DFT results

1. PtK2Cl4 (P4/mmm): PET-MAD-S 1.6 (machine-learned potential) average volume per atom 28.9 Å3/atom; vs observed: volume 29.23 Å³/atom (diffraction)
2. ordered MgS0.25Se0.75 (Pm-3m): DFT (r2SCAN) average volume per atom 19.7 Å3/atom
3. ScFe2CrN (P4/mmm): PET-OMat-S (machine-learned potential) average volume per atom 11.7 Å3/atom
4. AlNbO4 (P2/c): DFT (r2SCAN) average volume per atom 10.0 Å3/atom
5. SnCuLuS3 (P21/m): DFT (r2SCAN) average volume per atom 21.2 Å3/atom
6. Bi3AsSe6 (R3m): DFT (LDA) average volume per atom 25.7 Å3/atom
7. SnPb5S4Se2 (P-3m1), +1.2% biaxial strain in the (11-20) plane: DFT-PBEsol average volume per atom 26.5 Å3/atom
8. SnCa6O8 (Fm-3m), at 4.5 GPa: DFT-PBEsol average volume per atom 13.7 Å3/atom
9. MgZnO2 (Pmn21), +0.8% biaxial strain in the (001) plane: DFT (r2SCAN) average volume per atom 12.4 Å3/atom
10. MgCa2S3 (Cc): r2SCAN-L average volume per atom 27.5 Å3/atom
11. AgZn2BaSi (I4mm): SOGGA average volume per atom 20.6 Å3/atom
12. MgPbO2 (Pnma), at 8 GPa: PET-OMat-S+D3(BJ) (machine-learned potential) (remark: doubtful: it relaxed to a cell whose proportions differ from the given one's by over 8%) average volume per atom 13.0 Å3/atom
13. InSiO3 (P-31m): DFT (r2SCAN) average volume per atom 13.5 Å3/atom
14. CsCl-type AgY: DFT-PBEsol average volume per atom 23.0 Å3/atom; vs observed: volume 23.52 Å³/atom (diffraction)
15. Zr3Rh2NiGa3 (P-62m): DFT-PBEsol average volume per atom 16.1 Å3/atom
16. double perovskite TaAlSr2O6, at 4 GPa: hybrid DFT (HSE06) average volume per atom 11.6 Å3/atom